DFT results

When orthorhombic NbW₂ReSe₈ (Pmm2, #25) is calculated with HSEsol, the calculated smallest direct gap is 1.449 eV.
When orthorhombic NbTiGe₂Si₂ (F222, #22) is calculated with GGA-PBE, the volume is 15.4 Å³ per atom.
We ran GGA-PBEsol on rhombohedral RbLuAsI (R3m, #160) (at 1 GPa) and found that its static dielectric constant is 11.3.
We ran PET-MAD-S 1.6 (machine-learned potential) on trigonal InGa₄AlAs₆ (P3m1, #156) (remark: without LO-TO splitting) and found that its highest zone-center phonon is 373 cm⁻¹.
We ran optB88-vdW on orthorhombic Al₂AsP (Imm2, #44) and found that its density of states within about 0.2 eV of the Fermi level is 0.354 states/eV per atom.
When monoclinic GeSiO₄ (C2, #5) (-1.6% equibiaxial strain in (001)) is calculated with SevenNet-l3i5 (machine-learned potential), the energy relative to the unstrained cell is 1.760 meV/atom and the mean in-plane stress, positive in tension is -1.097 GPa.
We ran GGA-PBEsol on spinel cobalt(II) chromite and found that its formation energy is -1.65 eV per atom. In the lab, CoCr2O4 (Fd-3m) shows a formation enthalpy of -1430 kJ/mol (298 K, thermochemical tables).
When Heusler Co2MnSb (Fm-3m) is calculated with r²SCAN, the volume is 13.3 Å³ per atom.
We ran LDA on rhombohedral tungsten(IV) sulfide (+2% strain applied along the [0001] axis) and found that its volume is 17.4 Å³ per atom. In the lab, unstrained WS2 (R3m) shows a volume of 17.74 Å³/atom (diffraction).
We ran PBE0@PBE on cubic RbO₄Cl (F4̄3m, #216) (+1.2% equibiaxial strain in (001)) and found that its calculated band gap is 7.75 eV.
When orthorhombic CaPbHf₂O₆ (Amm2, #38) is calculated with GGA-PBEsol, the lattice constant a is 4.085 Å, the lattice constant b is 8.047 Å, the lattice constant c is 8.135 Å, the density is 8.697 g/cm³ and the mean distance to the nearest neighbour is 2.120 Å.
We ran GGA-PBEsol on orthorhombic W₃Mo₃B₂P₂ (Amm2, #38) ((001)-plane biaxial strain: +2%, cell clamped out of plane) and found that its density of states within about 0.2 eV of the Fermi level is 0.566 states/eV per atom, its energy relative to the unstrained cell is 18.14 meV/atom and its mean in-plane stress, positive in tension is 11.00 GPa.
We ran LDA on MgZnO2 (R3m) (-1.2% biaxial strain in the (0001) plane) (remark: doubtful) and found that its hole mass (harmonic mean over directions) is 0.767 m_e.
We ran HSE06@PBE on trigonal Zn₃S₂Se (P3m1, #156) (-2.4% equibiaxial strain in (112̄0)) and found that its calculated smallest direct gap is 2.502 eV.
When BeCdNF (P3m1) (at 5 GPa) is calculated with CHGNet 0.3.0 (machine-learned potential), the volume is 13.7 Å³ per atom.
We ran rVV10 on trigonal ZrSn₃Se₈ (P3̄m1, #164) (+0.75% equibiaxial strain in (0001)) and found that its lattice constant a is 3.930 Å, its lattice constant c is 24.25 Å, its density is 5.524 g/cm³, its mean distance to the nearest neighbour is 2.774 Å, its shortest distance from Se to its first shell of neighbours is 2.748 Å and its longest distance from Se to its first shell of neighbours is 2.784 Å.
When trigonal potassium aluminium molybdate (KAlMo₂O₈) (P3̄m1, #164) ((0001)-plane biaxial strain: +2.4%, cell clamped out of plane) is calculated with PET-OMat-S (machine-learned potential), the energy relative to the unstrained cell is 9.616 meV/atom and the mean in-plane stress, positive in tension is 3.694 GPa.
When orthorhombic Fe₂Co₂PdNi₃ (Pmm2, #25) is calculated with EAM (force field) (remark: without LO-TO splitting), the highest zone-center phonon is 291 cm⁻¹.
When rhombohedral MnFeO₃ (R3c, #161) is calculated with r²SCAN, the magnetic moment is 1.60 μB per atom.
We ran GGA-PBE on MnTe2 (Pa-3) (-1.5% biaxial strain in the (110) plane) and found that its magnetic moment is 1.02 μB per atom.
When cubic indium trifluoride (InF₃) (Pm3̄m, #221) ((001)-plane biaxial strain: -3.6%, cell clamped out of plane) is calculated with GW (G0W0@PBE), the calculated smallest direct gap is 8.787 eV. Experiment gives unstrained InF3 (R-3c) a band gap of 8.2 eV.
When orthorhombic HfSn₃O₈ (Pmmm, #47) is calculated with GGA-PBEsol, the lowest optical phonon at the zone centre (negative if imaginary) is 67.41 cm⁻¹, the mean electronic relative permittivity is 4.545 and the long-wavelength refractive index (mean over directions) is 2.132.
When CoTe (P63/mmc) (-0.75% biaxial strain in the (0001) plane) is calculated with GGA-PBE, the lowest optical phonon at the zone centre (negative if imaginary) is 107.6 cm⁻¹.
We ran LDA on B1 zinc monoselenide and found that its elastic constant C44 is 41.18 GPa, its Poisson's ratio (Hill average) is 0.277, its longitudinal speed of sound in a polycrystal is 4.876 km/s, its transverse speed of sound in a polycrystal is 2.706 km/s and its elastic Debye temperature is 341.8 K. When ZnSe (F-43m) is measured, the Poisson's ratio is 0.28 (polycrystal, CVD), the longitudinal speed of sound is 4.37 km/s, the transverse speed of sound is 2.46 km/s and the Debye temperature is 273 K (from elastic constants, from measured elastic constants).
We ran GGA-PBEsol on rock salt lead monotelluride (-2.4% strain applied along the [001] axis) (remark: without LO-TO splitting) and found that its highest zone-center phonon is 69 cm⁻¹. In experiments on unstrained PbTe (rocksalt, Fm-3m), the highest zone-centre phonon is 25.81 cm⁻¹ (single crystal, 100 K, inelastic neutron scattering).
We ran GGA-PBE on Au10SnBi (C2) (-1.6% uniaxial strain along [100]) and found that its volume is 19.4 Å³ per atom.
We ran GGA-PBE on rhombohedral In₂Al₃Bi₅ (R3m, #160) and found that its volume is 35.8 Å³ per atom.
We ran PET-MAD-S 1.6 (machine-learned potential) on monoclinic Sn₃Ge₄Te₇ (C2/m, #12) (-3% equibiaxial strain in (010)) and found that its volume is 28.0 Å³ per atom.
When orthorhombic PdNi₂ (Immm, #71) (spins antiparallel between neighbouring (010) planes) is calculated with GGA-PBE (remark: doubtful), the density of states within about 0.4 eV of the Fermi level is 1.977 states/eV per atom.
We ran PET-MAD-S 1.6 (machine-learned potential) on orthorhombic Ga₃Al₃P₅As (Pmm2, #25) (+1% strain along the [100] axis, no transverse cell relaxation) and found that its energy relative to the unstrained cell is 0.959 meV/atom and its uniaxial stress, positive in tension is 1.450 GPa.
When body-centered cubic iridium is calculated with GGA-PBE, the volume is 15.1 Å³ per atom. In experiments on Ir (Fm-3m), the volume is 14.15 Å³/atom (diffraction).
When rhombohedral Ti₃Mo₃Co₇ (R3m, #160) is calculated with r²SCAN, the lattice constant a is 4.702 Å, the lattice constant c is 25.40 Å, the density is 8.644 g/cm³ and the mean distance to the nearest neighbour is 2.463 Å.